First-principles data

Q: What does DFT-r2SCAN give for tetragonal TiZn2O4?
A: The calculated minimum direct band gap is 2.79 eV.
When TiZn2O4 (cubic inverse spinel, Fd-3m) is measured, the optical gap is 3.44 eV (direct Tauc plot, phase assigned within multiphase powder, diffuse reflectance Tauc plot).

Task: estimate the evGW0 from PBE result for tetragonal rutile SnO2.
Answer: smallest direct gap from eigenvalue self-consistent GW0 3.26 eV
As measured, SnO2 (P42/mnm) has a band gap of 3.7 eV (rutile, 0 K).

Q: What does the Bethe-Salpeter equation (on r2SCAN's bands) give for rhombohedral CdBrF in R-3m?
A: The lowest singlet exciton binding energy from the Bethe–Salpeter equation is 0.367 eV and the energy of the first bright exciton relative to the lowest singlet exciton is 0.000 meV.

Task: estimate the DFT-r2SCAN result for orthorhombic lithium technetium nitride Li2TcN3 in Cmc21.
Answer: mean atomic volume 12.1 Å3/atom

Task: estimate the DFT-PBEsol result for rhombohedral Zr2PPo in R-3m.
Answer: minimum eigenvalue of the electron-phonon resistivity tensor ρ_e-ph at room temperature 22.52 μΩ·cm, electrical resistivity anisotropy ratio (max/min) 4.15, ρ_ph(77 K) from Ziman's resistivity formula 5.22 μΩ·cm, phonon-limited (1/ρ)(dρ/dT) at room temperature 0.36 % per K, electron momentum relaxation time at room temperature (Drude model) 10.6 fs and plasma frequency (PBEsol) 3.91 eV

Task: estimate the r2SCAN+rVV10 result for cubic lanthanum cadmium nitride La3CdN in Pm-3m.
Answer: mean atomic volume 26.7 Å3/atom

Task: estimate the DFT-HSE06 result for hexagonal lithium beryllium phosphide LiBeP in P-6m2.
Answer: mass per unit volume 1.75 g/cm3
As measured, LiBeP (anti-PbFCl type, P4/nmm) has a density of 1.98 g/cm³.

Task: estimate the DFT-HSE06 result for rhombohedral CsBrO3 in R3m.
Answer: ΔH_f -0.57 eV per atom
Measurements on it find a formation enthalpy of -374.5 kJ/mol (single crystal, 298 K).

Task: estimate the a learned potential, Reuss's bound at 300 K, on a structure that the potential relaxed and DFT didn't result for orthorhombic Y-Ni-Sn compound Y2Ni2Sn in Immm.
Answer: K_R (300 K, MLIP) 93.5 GPa

Q: What does r2SCAN+D4 give for orthorhombic HgBrF in Pmmn?
A: The net spin moment is 0.00 μB per atom.

Task: estimate the DFT-HSE06 result for orthorhombic cesium mercury scandium selenide CsHgScSe3 in Pnma.
Answer: calculated E_g 2.04 eV

Q: What does DFT-r2SCAN give for L21 InTiNi2?
A: The minimum over directions of the r2SCAN phonon-limited resistivity ρ at room temperature is 55.48 μΩ·cm, the maximum-to-minimum directional resistivity ratio from the r²SCAN functional is 1, the ρ_ph(77 K) from Ziman's formula with r2SCAN is 11.17 μΩ·cm, the r2SCAN relative temperature coefficient of the electron-phonon resistivity, d(ln ρ)/dT, at room temperature is 0.35 % per K, the τ_Drude (300 K, r2SCAN) is 5.7 fs and the ħω_p (r²SCAN) is 3.93 eV.

Task: estimate the r2SCAN with independent particles and HSE06's gap, at long wavelengths result for rhombohedral K4SeS in R-3m.
Answer: zero-frequency birefringence at the independent-particle level 0.001 and long-wavelength refractive index (IPA) 1.78

Q: What does r2SCAN+rVV10 give for tetragonal Rb4N9I in I4/mmm?
A: The net spin moment is 0.00 μB per atom.

Q: What does DFT-r2SCAN give for orthorhombic LiClO4 in Pna21?
A: The mean atomic volume is 12.0 Å3/atom.
Experiment gives LiClO4 (Pnma) a volume of 11.91 Å³/atom (173 K, diffraction).

Q: What does rev-vdW-DF2 give for orthorhombic LiPbO2H in Pmn21?
A: The mass per unit volume is 6.70 g/cm3.

Q: What does DFT-HSE06 give for orthorhombic ScHgO2F in Pmmm?
A: The optical dielectric constant is 3.25, the minimum optical phonon frequency at q = 0 is 100 cm⁻¹ and the ω_max(Γ) with LO–TO splitting is 814 cm⁻¹.

Q: What does PBEsol, harmonic give for rhombohedral Ti4CO2N in R-3m?
A: The softest optical mode frequency at q = 0 in GGA-PBEsol (negative if unstable) is 129 cm⁻¹, the ω_max(Γ) (PBEsol, no NAC) is 715 cm⁻¹, the PBEsol frequency of the softest cell-doubling mode (negative values denote imaginary modes) is 84 cm⁻¹, the largest imaginary phonon frequency from PBEsol (shown as negative, 0 if none) is 0 cm⁻¹, the ω_max (PBEsol phonons) is 716 cm⁻¹ and the ⟨ω_ph⟩ from PBEsol is 383 cm⁻¹.

Q: What does rev-vdW-DF2 give for cubic HfOS in P213?
A: The mass per unit volume is 8.22 g/cm3 and the decomposition energy (negative if stable) is -20 meV/atom.

Task: estimate the DFT-PBEsol result for trigonal calcium yttrium copper silicide Ca5Y7Cu6Si6 in P-3m1.
Answer: minimum optical phonon frequency at q = 0 24 cm⁻¹, highest zone-centre vibrational wavenumber excluding the longitudinal-optical (LO) shift 352 cm⁻¹ and ν(Ca) for oscillation in unison with its own images 82 cm⁻¹

Q: What does phonons alone in PBEsol, with the spins held in order, at 300 K give for hexagonal iron tin germanide Fe3Sn2Ge in P6/mmm?
A: The ρ_ph(300 K) is 22.24 μΩ·cm and the electron MFP for e-ph scattering ℓ_e-ph(300 K) is 6.8 nm.

Task: estimate the DFT-HSE06 result for MoSeS in P-3m1.
Answer: calculated E_g 1.29 eV
Experimentally, MoSeS (P3m1) has an optical gap of 1.78 eV (film, 1 layer, 0 K, photoluminescence of the neutral exciton).

Q: What does HSE06 with spin-orbit coupling give for TlInCl2 in Amm2?
A: The bandgap calculated using HSE06 with SOC is 1.77 eV, the valence-band-edge spin splitting calculated with HSE06 is 12 meV, the conduction-band-edge spin splitting calculated with HSE06 is 334 meV, the HSE06 VBM valley splitting is 12 meV and the HSE06 lowest direct band gap minus fundamental band gap, both including spin–orbit coupling is 0.25 eV.

Task: estimate the PBEsol, Reuss's bound at 300 K result for tetragonal Sr-Ca-Tl compound SrCaTl14 in P4/mmm.
Answer: bulk modulus in the Reuss approximation at room temperature calculated with the PBEsol functional 31.2 GPa